At the PET-OMat-S (machine-learned potential) level, Hf4ZrRh intermetallic [P4/mmm, #123] shows an incompressibility of 108 GPa. According to GGA-PBEsol, Ca2CuO2Cl [R-3m, #166] (remark: doubtful) has an electron band mass of 1.08 mₑ. According to RPA@r²SCAN, K2Li2PbO4 (potassium lithium lead oxide) [C2/m, #12] has an enthalpy of formation of -1.6 eV atom⁻¹. According to MN15-L, TeS2 [R-3m, #166] has a calculated band gap Eg of 0.7 eV. According to GGA-PBEsol, SrMg5Sb4 (strontium magnesium antimonide) [P-3m1, #164] has a minimum optical phonon frequency ω_min at the Γ point (imaginary modes negative) of 45.21 cm-1. At the GGA-PBEsol level, TiCuAl4 [I4/mmm] shows a ρλ figure of merit for basal-plane transport of 14.40 10⁻¹⁶ Ω m², a ρ × λ parallel to the c axis of 7.434 10⁻¹⁶ Ω m² and a Hill-averaged Poisson ratio of 0.273. According to non-SCC DFTB (tight binding), β-cristobalite SiO2 [I-42d] (+4.5% biaxial strain in the (100) plane) has an E_strained − E_unstrained of 21.36 meV/atom and a mean in-plane stress σ∥ (positive = tensile) of 5.187 GPa. At the r²SCAN level, Ge2Sn3 [R3m, #160] (biaxial ε∥ = +1.5%, (0001) plane) shows a strain perpendicular to the (0001) plane of -0.694 %. At the optB88-vdW level, Ir5Au [P4/mmm] shows a calculated band gap Eg of 0.0 eV. At the PET-OMAD-S (machine-learned potential) level, CuInSTe [I212121, #24] (remark: without LO-TO splitting) shows a top zone-centre optical mode of 280 cm-1. According to GGA-PBEsol, NaInZrF6 (sodium indium zirconium fluoride) [P312, #149] has an average volume per atom of 18 Å3/atom. According to HSE, Bi2O2S [Pnnm, #58] has a calculated smallest valence-to-conduction band gap at the same k-point of 2.103 eV. At the HSE level, YScCu2Ga2 intermetallic [P-3m1, #164] shows an enthalpy of formation of -0.6 eV atom⁻¹. According to PET-OMat-S (machine-learned potential), RuCo3Ni2 intermetallic [P3m1, #156] has a minimum optical phonon frequency ω_min at the Γ point (imaginary modes negative) of 77.19 cm-1. According to r²SCAN, ZrGa2-type TiAl2 has a minimum optical phonon frequency ω_min at the Γ point (imaginary modes negative) of 225.4 cm-1. According to GGA-PBEsol, LiTa3O8 (lithium tantalum oxide) [Cm, #8] has an incompressibility of 129 GPa. According to r²SCAN+rVV10, CdAl4Sb4S [R3m, #160] has a direction-averaged hole mass mh (harmonic mean) of 0.235 mₑ. According to PET-MAD-S 1.6 (machine-learned potential), MgIn2Se4 (magnesium indium selenide) [P-42m, #111] (remark: without LO-TO splitting) has a top zone-centre optical mode of 293 cm-1. According to r²SCAN+D3(BJ)-ATM, Al4CO4 [Cmc21, #36] (biaxial ε∥ = +0.5%, (001) plane) has an average volume per atom of 12 Å3/atom. Measurements on unstrained Al4CO4 (Cmc21) find a volume of 12.46 Å³/atom (diffraction). According to GGA-PBEsol, KAlSi (potassium aluminum silicide) [P-6m2, #187] (remark: doubtful: the gap is so narrow that the bands may be inverted) has an electron band mass of 0.30 mₑ. According to r²SCAN, PbTa2O6 (lead tantalum oxide) [P4/mmm, #123] (uniaxially strained by +0.75% along [001]) has a unit-cell parameter a of 3.938 Å, a c of 8.070 Å, a calculated density of 8.826 g/cm³, an average distance from each atom to its closest neighbor of 2.059 Å, a shortest Pb–neighbor distance in the first coordination shell of 2.758 Å and a longest Pb bond length in the first coordination shell of 2.784 Å. According to HSE, TiMo2AlC2 [P63/mmc] has a near-Fermi-level density of states (DOS, window half-width ≈ 0.4 eV) of 0.353 states/eV per atom. At the HSE level, Cs4PdPtH4 (cesium palladium platinum hydride) [Cmmm, #65] shows a calculated smallest valence-to-conduction band gap at the same k-point of 1.926 eV. According to MACE-MPA-0+D3(BJ) (machine-learned potential), Ca2Si3GeO10 [P-1, #2] has an incompressibility of 159 GPa.